{"formula": "wurtzite GaP", "case": "+1.5% shear strain between [1-100] and [0001]", "xc": "EV93", "harmonic mean of the directional hole effective masses [m0]": 0.310, "experiment": "unstrained GaP (zincblende, F-43m): hole mass = 0.5 m_e (300 K)"}
{"formula": "Ni₃Ir₃Hf₂", "sg": "Pmmm, orthorhombic", "xc": "GGA-PBEsol", "cell volume per atom [Å³ per atom]": 13.9}
{"formula": "face-centered cubic Rh", "case": "-1% biaxial strain in the (110) plane", "xc": "TPSS", "cell volume per atom [Å³ per atom]": 13.6, "experiment": "unstrained Rh (Fm-3m): volume = 13.75 Å³/atom (diffraction)"}
{"formula": "Al₆Pd₂CaSr", "sg": "Amm2, orthorhombic", "xc": "HSE", "electronic DOS in a window of about ±0.2 eV centered on the Fermi energy [states/eV per atom]": 0.338}
{"formula": "LaRhNiSnSb", "sg": "P4/nmm", "xc": "BEEF-vdW", "electronic DOS in a window of about ±0.2 eV centered on the Fermi energy [states/eV per atom]": 0.728}
{"formula": "AlLiMg₂Te₄", "sg": "I4̄2m, tetragonal", "xc": "SevenNet-0 (machine-learned potential)", "E_form [eV/atom]": -0.82}
{"formula": "Ge4SiC5", "sg": "R3m", "case": "at 4 GPa", "xc": "r2SCAN+rVV10", "unit-cell edge length a [Å]": 2.995, "cell length c [Å]": 46.80, "crystal density [g/cm3]": 5.188, "mean distance to the closest neighbouring atom [Å]": 1.869, "shortest Si–X distance (X in the first shell) [Å]": 2.427, "longest Si–neighbour distance in the first coordination sphere [Å]": 2.427}
{"formula": "Mn₃NbTi₂", "sg": "P4/mmm, tetragonal", "case": "-0.75% uniaxial strain along [001]", "xc": "r²SCAN", "unit-cell edge length a [Å]": 3.004, "cell length c [Å]": 8.895, "crystal density [g/cm3]": 7.313, "mean distance to the closest neighbouring atom [Å]": 2.585, "shortest Nb–X distance (X in the first shell) [Å]": 2.598, "longest Nb–neighbour distance in the first coordination sphere [Å]": 2.598}
{"formula": "MgCa₅", "sg": "C2/m, monoclinic", "xc": "GGA-PBEsol", "cell volume per atom [Å³ per atom]": 37.3}
{"formula": "α-N", "sg": "Pa3̄, cubic", "case": "+1.5% shear strain between [001] and [110]", "xc": "DD-r2SCANH", "theoretical bandgap energy [eV]": 14.49, "experiment": "N2 (Pa-3): optical gap = 8.5 eV (film, 6 K, VUV absorption)"}
{"formula": "Y3CoTe", "sg": "P21/m", "case": "+1.5% shear strain between [010] and [100]", "xc": "HSE12s", "remark": "doubtful: the cells may differ in a second way, such as a distortion that only some of them made, so their differences needn't come from the stated change", "electronic DOS in a window of about ±0.2 eV centered on the Fermi energy [states/eV per atom]": 0.439, "E(ε) − E(0) [meV/atom]": -7.086, "shearing stress (τ) [GPa]": -0.023}
{"formula": "HfPd₂Ge₂", "sg": "I4/mmm, tetragonal", "xc": "GGA-PBEsol", "cell volume per atom [Å³ per atom]": 16.5}
{"formula": "HfTi2Cr2N5", "sg": "R-3m", "xc": "GGA-PBEsol", "remark": "not the ground state", "cell volume per atom [Å³ per atom]": 9.4}
{"formula": "Ru₄TaNb₃", "sg": "P4/mmm, tetragonal", "xc": "r²SCAN", "E_form [eV/atom]": -0.28}
{"formula": "ZnAg₂Mg", "sg": "P4/mmm, tetragonal", "case": "on the lattice of MgAg2Sn", "xc": "r²SCAN", "theoretical bandgap energy [eV]": 0.00}
{"formula": "Al₅Ni₃PtCo", "sg": "I4mm, tetragonal", "xc": "GGA-PBEsol", "E_form [eV/atom]": -0.71}